Simulation summary

1. monoclinic tungsten violet oxide: BLYP formation enthalpy -2.32 eV atom⁻¹; vs lab value: formation enthalpy = -13800 kJ/mol (monoclinic)
2. CuInTe2 [I-42d]: revPBE+D3 mean atomic volume 29.5 Å^3/atom; vs lab value: volume = 29.33 Å³/atom (diffraction)
3. chalcopyrite copper indium sulfide [#122]: r2SCANh mean atomic volume 21.2 Å^3/atom; vs lab value: volume = 21.20 Å³/atom (diffraction)
4. rock-salt thulium arsenide [#225]: SCAN mean atomic volume 23.1 Å^3/atom; vs lab value: volume = 23.28 Å³/atom (diffraction)
5. filled skutterudite PrRu4P12: revTPSS bulk modulus B0 173 GPa; vs lab value: bulk modulus = 207 GPa (filled skutterudite)
6. phosphorus pentaselenide [#14]: r2SCAN0 calculated Eg 3.20 eV
7. Na2Ti2Sb2O [I4/mmm]: PBE (remark: in its own antiferromagnetic order) total magnetic moment per atom 0.00 μB/atom
8. RbOs2O6 [Fd-3m]: vdW-DF3-opt2 cell parameter a 10.145 angstrom; vs lab value: a = 10.114 Å (β-pyrochlore)
9. BaY2ZnO5 [#62]: revPBE cell parameter a 12.492 angstrom, unit-cell parameter b 5.785 angstrom, unit cell dimension c 7.200 angstrom; vs lab value: a = 12.324, b = 5.706, c = 7.068 Å (diffraction, on the paper's own axes)
10. magnesite (MgCO3) [R-3c]: AM05 mean atomic volume 9.4 Å^3/atom; vs lab value: volume = 9.32 Å³/atom (diffraction)
11. MnSiO3 [P21/c]: r2SCAN+rVV10 bulk modulus B0 89 GPa; vs lab value: bulk modulus = 102 GPa (clinopyroxene P21/c)
12. gamma′-tetrairon nitride: vdW-DF-cx m_spin(Fe) 2.96 μB; vs lab value: ordered moment = 3 μB (perovskite type, for Fe, Fe(e) site)
13. Na2Ga2GeS6 [Fdd2]: SCAN mean atomic volume 23.5 Å^3/atom; vs lab value: volume = 23.31 Å³/atom (293 K, diffraction)
14. chalcopyrite AgFeSe2: vdW-DF2 (remark: in its own antiferromagnetic order) total magnetic moment per atom 0.00 μB/atom
15. spodumene (LiAlSi2O6): HSE06+D3 formation enthalpy -2.97 eV atom⁻¹; vs lab value: formation enthalpy = -730.1 kcal/mol, or -3.166 eV/atom (α spodumene, 298 K)
16. CsCl-type YMg: rev-vdW-DF2 mean atomic volume 26.9 Å^3/atom; vs lab value: volume = 27.65 Å³/atom (diffraction)